DFT results

Compound & Symmetry & Case & Theory & Remark & Calculated E_g [eV] & experiment \\
\hline
MgO8Zn7 & P3m1, No. 156 & under biaxial strain of -3% in the (0001) plane & DFT (LDA) & - & 0.80 & - \\
antimony selenide (Sb2Se3) & - & two-dimensional structure & DFT-PBE & - & 0.76 & - \\
CuKO & F-43m, No. 216 & - & PW91 & - & 0.00 & - \\
B2 potassium bromide & - & 4 GPa & GW (G0W0@PBE) & - & 7.06 & KBr (rock-salt, Fm-3m) at ambient pressure: band gap 7.5 eV (approximate) \\
silicon carbide (SiC) & Imm2, No. 44 & (001) biaxial strain, ε_∥ = -4.5%, ε_⊥ = 0 & GFN1-xTB (tight binding) & - & 0.49 & unstrained SiC (2H, P63mc): band gap 3.33 eV (indirect) \\
Mo2SSe3 & P3m1, No. 156 & under biaxial strain of -1% in the (0001) plane & rSCAN & - & 0.93 & - \\
HfNiSi2 & Pmn21, No. 31 & - & AM05 & - & 0.00 & - \\
GeO8Zr3 & I-42m, No. 121 & under biaxial strain of +1.6% in the (001) plane & DFT (LDA) & - & 3.84 & - \\
AlGaO3 & R32, No. 155 & - & DFT (LDA) & - & 4.03 & AlGaO3 (alloy, R-3c): band gap 6.45 eV (film, XPS energy-loss onset) \\
PtS2Se2W & C2/m, No. 12 & 1 GPa & rVV10 & - & 0.00 & - \\
fluorite-type cobalt disilicide & Fm-3m, No. 225 & under biaxial strain of +2% in the (001) plane & DFT-r2SCAN & - & 0.00 & - \\
MoS2Se6Sn3 & P3m1, No. 156 & - & DFT-HSE06 & - & 0.00 & - \\
MoS2Se2W & - & two-dimensional structure & DFT-HSE06 & - & 2.00 & - \\
C2S4Zn & P21/c, No. 14 & -1.5% axial strain in the [001] direction & r2SCAN+rVV10 & doubtful: the gap is so narrow that the bands may be crossed or inverted & 0.09 & - \\
O7Si2SnZn & C2, No. 5 & - & DFT-PBE & - & 2.75 & - \\
KLaO6Sn2 & P4/mmm, No. 123 & P4/mmm before relaxation & DFT-PBE & - & 1.59 & - \\
Pb5S2Se2Te & I-4m2, No. 119 & - & HSE03 & - & 0.55 & - \\
CSi2 & P3m1 & - & revPBE & - & 0.00 & - \\
cubic cesium lead fluoride & Pm-3m, No. 221 & -1.5% axial strain in the [001] direction & DFT-HSE06 & - & 3.62 & - \\
Al5Nb3 & Pmmm, No. 47 & under biaxial strain of +1.5% in the (001) plane & DFT-PBEsol & - & 0.00 & - \\
AuCoLi2Mg4 & R-3m, No. 166 & +2.4% axial strain in the [0001] direction & DFT-r2SCAN & - & 0.00 & - \\
Li4PCl & R-3m & - & GW (G0W0@PBE) & - & 1.92 & - \\
Pb6SeTe5 & C2/m, No. 12 & under biaxial strain of -1.2% in the (100) plane & HSE06@PBE & - & 0.84 & - \\
scandium tantalate (ScTaO4) & P-4m2, No. 115 & - & GW (G0W0@PBE) & - & 3.96 & - \\
CSi3 & Pmma & - & DFT-r2SCAN & - & 0.00 & - \\
orthorhombic tridymite (silica) & C2221, No. 20 & +2% axial strain in the [001] direction & DFT-PBEsol & - & 5.49 & unstrained SiO2 (phase not stated): band gap 9.0 eV (indirect) \\
AgBaBi & P63/mmc, No. 194 & 1 GPa & DFT-HSE06 & - & 0.00 & - \\
GeSi3O8 & Immm & +1.5% biaxial strain in the (001) plane & RPBE+D3 & - & 3.22 & - \\
LaYO3 & P3m1 & -2.4% biaxial strain in the (11-20) plane & GW (G0W0@PBE) & - & 5.41 & - \\
Ba3O9SrTa2 & P63/mmc, No. 194 & under biaxial strain of -2.4% in the (10-10) plane & HSE06@PBE & - & 5.59 & - \\
S2Te2VW & P3m1, No. 156 & under biaxial strain of +4.5% in the (0001) plane & PBE+D3(BJ) & - & 0.00 & - \\
MoSi4Zr & P2, No. 3 & -1.6% axial strain in the [001] direction & revTPSS & - & 0.00 & - \\